- chlorine-on-oxygen substitutional defect in amorphous indium-gallium-zinc oxide (In:Ga:Zn molar ratio of 1:3:2), O site, originally CN = 3 with r(O–Ga) = 1.84, 1.85 Å and r(O–Zn) = 1.99 Å, EC − EF = 0, w.r.t. ½Cl2 and ½O2: DD-PBE0 (remark: a learned potential made the glass; not checked against measurements; one site in one model; includes a lasting rearrangement of the glass) energy of formation for charge state -1 2.29 eV
- zirconium oxide (Pca2_1, no. 29), interstitial Cl atom (Cl_i): DD-RSH-CAM (remark: a lower state may be missing; the guest may have taken a host atom's site; this method missed its lab check) (+/-) charge transition level above the VBM 2.92 eV, (+/-) charge transition level below the CBM 3.55 eV, (-/2-) charge transition level above the VBM 5.52 eV, (-/2-) charge transition level below the CBM 0.94 eV
- bare C54-TiSi2(001), reaction Hf(NEtMe)4 → Hf(NEtMe)3* + NEtMe* (with further changes of bonds; Hf(NEtMe)4 = tetrakis(ethylmethylamido)hafnium), 1.57 nm² cell: optB88-vdW//r2SCAN+rVV10 (remark: r2SCAN+rVV10 missed its lab check on barriers; its electronic state is in doubt; other bonds change too; the saddle may be that of another motion; the slab has a lower form) energy of the transition state with respect to the separated reactants -2.63 eV
- amorphous In-Ga-Zn oxide (In:Ga:Zn = 2:1:2), Zn atom (neighbours O at 1.97, 1.97, 1.98 and 2.16 Å; nearest metal Ga at 2.69 Å; 2.2 Å from the defect) at an O vacancy (charge +2; the missing O was bonded to 1 Ga and 3 Zn; nearest metals Ga at 1.8 Å, Zn at 2.0 Å, Zn at 2.2 Å, Zn at 2.7 Å and In at 3.6 Å): r2SCAN (remark: not checked against measurements; a learned potential made the glass; without the cell's charged background, about 0.2 eV higher per unit of positive charge; with the core hole its sign may differ) Zn 1s binding energy shift in the initial-state approximation, relative to the Zn mean in the pristine film 0.58 eV, initial-state Zn 1s core-level binding energy shift relative to the same atom in the defect-free structure 0.57 eV
- amorphous oxide with a metal composition of In:Ga:Zn = 5:1:6, O atom (of a hydroxyl; neighbours In at 2.15 Å (which has 5 O), In at 2.20 Å (6 O), Zn at 2.27 Å (5 O); H at 0.973 Å; 0.97 Å from the defect) at interstitial H (charge +1; as a hydroxyl; nearest metals Zn at 2.3 Å, In at 2.4 Å, In at 2.5 Å, Zn at 2.6 Å and In at 3.0 Å), spectral broadening 1 eV, measured ZnO peak used as the energy calibration standard: r2SCAN with a full core hole (remark: not checked against measurements; a learned potential made the glass) maximum cross-section σ_max of the 1st of 2 O K-edge absorption peaks 1.47 Mb, σ_peak (O K-edge, 2nd of 2 peaks) 0.93 Mb
- Cu2O(100) model of the Cu native oxide, with 5.6 bridging OH sites per nm², reaction O-H* + HfCl4 → O-HfCl3* + HCl at a full inhibitor layer of 3-hexyne (bound by hexyne + H* → C6H11*; 2.8 per nm²), less one molecule per cell,, surface cell area 1.43 nm², p = 10 Pa: transition-state theory on HSE06-D3(BJ)//r2SCAN+rVV10 (remark: not checked against measurements; an unconfirmed saddle; other bonds change too; with estimated vibrations) log10 of the net rate per site in s⁻¹ at 150 °C, ignoring competing reactions 4.2, log10 of the net rate per site in s⁻¹ at 250 °C, ignoring competing reactions 4.1, log10 of the net rate per site in s⁻¹ at 350 °C, ignoring competing reactions 4.1
- Ir(111) slab with a p(2×2) array of O adatoms in threefold fcc positions (¼ monolayer), Si atom (bonded to 2 F, and to O and Ir of the surface) of intact adsorbed SiF2, 0.98 nm⁻² coverage: r2SCAN ΔSCF on r2SCAN+rVV10 geometries (remark: not checked against measurements; a bond of the surface opens) XPS chemical shift of Si 2p3/2 vs. Si bonded to 2 F in SiF2(g) (adsorbate-free surface work function added) -3.97 eV, initial-state Si 2p3/2 CLS vs Si bonded to 2 F in SiF2(g), after adding Φ of the adsorbate-free surface -0.23 eV, core-hole relaxation component of the silicon 2p3/2 binding energy shift relative to Si bonded to 2 F in an isolated SiF2 molecule, vacuum-aligned by adding the work function of the adsorbate-free slab -3.74 eV
- the gas-phase reaction CH3NCH2 → CH2NCH2 + H: r2SCAN+rVV10//PBE0-D3(BJ) (remark: not checked against measurements) heat of reaction, ΔH, at 298 K 339.8 kJ mol⁻¹
- monoclinic hafnium dioxide (P2_1/c, no. 14), interstitial Li atom (Li_i), charge state +1, free-carrier scattering neglected, defect concentration 1 × 10²⁰ cm⁻³, T = 300 K, RTA: PBEsol (partly with r2SCAN force constants) + T-matrix and Boltzmann transport (remark: the same calculation in r2SCAN missed its lab check on dopants that give free carriers; the defect's scattering is probably a little low; the host's anharmonic force constants fit less well than usual) frequency up to which the spectral thermal conductivity integrates to 50% of κ_lat 2.2 THz, MFP at the 50% point of the phonon thermal conductivity accumulation function 43 nm
- Bi adatom on a freestanding GaS monolayer: HSE06 (remark: the defect holds the carrier little better than the perfect sheet does; such values missed their lab check) (2+/+) charge transition level above the VBM -0.50 eV, (2+/+) charge transition level below the CBM 3.74 eV, Fermi-level position of the +2/+1 charge-state transition, with the vacuum level as zero -7.28 eV
- Si(110)–SiO2 interface, Si atom (bonded to 1 O at 1.67 Å and 3 Si at 2.32 to 2.35 Å; 4.1 Å from the defect's centre; 1.0 Å into the Si from the interface) at a Si vacancy (charge 0; 1.0 Å into the Si from the interface) in a stack: r2SCAN ΔSCF on HSE06 geometries (remark: atoms' shifts narrowly missed their lab check; one small model of the interface; atoms move off their sites; the frozen core made Si's shifts 12% too large in test molecules; not converged with the cell's size) ΔBE(Si 2p) vs. the interior mean of defect-free Si 0.66 eV
- wurtzite AlN with Ga on 16.7% of the cation sites and Gd on 16.7% of the cation sites, stress-free, one quasi-random Al32Ga8Gd8N48 cell, single domain: r2SCAN (remark: the same calculation in r2SCAN+rVV10 missed its lab check) piezoelectric modulus d33 7.1 pm/V, piezoelectric modulus d31 -3.1 pm/V, piezoelectric modulus d15 -4.3 pm/V, effective thin-film piezoelectric constant d33,f, clamped in plane, along c 4.78 pm/V
- gallium(III) arsenide (F-43m, no. 216), As primary knock-on atom (PKA), PKA coordinated by 4 Ga, 144-atom supercell, 0 K, recoil direction [-0.2 -1 -0.57], 29° from the direction to a bonded neighbor, impact parameter 1.2 Å with the Ga atom 2.1 Å ahead, single trajectory, PKA energy 22.6 eV: PBEsol on r2SCAN geometries (remark: not checked against measurements) trajectory's peak potential energy above that of the defect-free crystal 15.97 eV
- iridium monosilicide (Pnma, no. 62), (1 0 1) surface, outer planes as cut: Ir2/Ir2/Si/Si at depths of 0.0/1.7/1.9/2.5 Å, axes: 5.6 × 3.3 × 6.3 Å: RPBE//rev-vdW-DF2 (remark: not checked against measurements) workfunction 4.7 eV [experiment: IrSi (Pnma): work function = 5.08 eV (photoemission in UHV)]
- amorphous oxide with a metal composition of In:Ga:Zn = 10:1:1, Zn atom (neighbours O at 2.01, 2.01, 2.02, 2.13 and 2.43 Å; nearest metal Ga at 3.01 Å; 2.42 Å from the defect) at interstitial H (charge +1; as a hydroxyl; nearest metals Zn at 2.4 Å, In at 2.6 Å, Ga at 2.6 Å, In at 2.7 Å and In at 2.8 Å): HSE06 ΔSCF on r2SCAN geometries (remark: not checked against measurements; a learned potential made the glass; without the cell's charged background, about 0.2 eV higher per unit of positive charge) ΔBE(Zn 2p) relative to the Zn mean in the defect-free film 0.46 eV
- Hf0.5Zr0.5O2:Ce (12.5 cat%) in the monoclinic P21/c phase, coherent with the (001) plane of the polar phase at +2% biaxial strain, in its own most stable orientation, one SQS supercell (Hf14Zr14Ce4O64): r2SCAN+rVV10 lattice parameter β of the monoclinic cell 99.1 °, unit-cell volume per cation site 35.88 Å^3, mean in-plane stress (tensile positive) 0.3 GPa
- the reaction MoO(PhEt)* → Mo(PhEt)* + O* on Mo(111), PhEt: ethylbenzene: optB88-vdW//rev-vdW-DF2 (remark: this method puts whole depositions too far uphill) reaction energy with each species adsorbed separately -0.10 eV
- TiO2 in the rutile structure with Ta on 1 of the Ti sites and N on 1 of the O sites in 16 formula units, lowest-energy configuration found, relaxed to zero stress, space group Cm, parent rutile axes with a ≤ b: r2SCAN+rVV10 (remark: not checked against measurements; functionals disagree on how polar it is; undoped rutile TiO2 comes out much too soft; includes local shifts around the defects) polar displacement parallel to a averaged over titanium sites 0.017 Å, average polar displacement of Ti along b 0.017 Å, mean Ti polar displacement along the c axis 0.001 Å
- AlH(CH3)2Cl(a) → Al(CH3)2Cl(a) + H(a) on the Al-terminated (100) face of RuAl: rev-vdW-DF2 (remark: this method missed its lab check) activation energy (Ea) relative to the adsorbed reactant state 0.70 eV
- H-terminated Si(100)-(2×1), one H per surface dimer atom, reaction Si-H* + HfCl4 → Si-Cl* + HfHCl3, 1.18 nm² surface unit cell: optB88-vdW//r2SCAN+rVV10 (remark: r2SCAN+rVV10 missed its lab check on barriers) activation barrier from the adsorbed state 1.16 eV, energy of the transition state with respect to the separated reactants 0.59 eV
- reaction CF2ClCF2Cl(g) + e⁻ → CF2ClCF2⁻(g, weakly bound fragment complex) + Cl(g), parent molecule: 1,2-dichlorotetrafluoroethane: B2GP-PLYP-D3(BJ)//ωB97X-D3(BJ) (remark: not checked against measurements) 0 K thermochemical limit for the reaction 1.02 eV
- isolated neutral B–I diatomic system, lowest state found, referenced to the free atoms: scalar-relativistic PBE0 (remark: not checked against measurements; the basis may hold a barely bound electron too tightly) interaction potential at an internuclear distance of 0.15 Å 8750.1 eV
- rock-salt TiN (Fm-3m), averaged over orientations, single crystal with fully diffuse surfaces: PBEsol + a Boltzmann size-effect model (remark: not checked against measurements; its bulk resistivity comes from a calculation that missed its lab check) ρ_film (5 nm, 295 K) 19.6 micro-ohm cm, ρ_film (10 nm, 295 K) 16.5 micro-ohm cm, ρ_film (20 nm, 295 K) 15.0 micro-ohm cm, ρ_film (50 nm, 295 K) 14.2 micro-ohm cm
- W at the Σ7 STGB (boundary plane (21-30), tilt axis [0001]) in hcp Ru, GB solute coverage = 1.64 atoms nm⁻²: PBEsol (remark: the same calculation in r2SCAN missed its lab check) strongest-binding-site segregation energy, relative to the most stable site in bulk Ru (negative if bound) -0.36 eV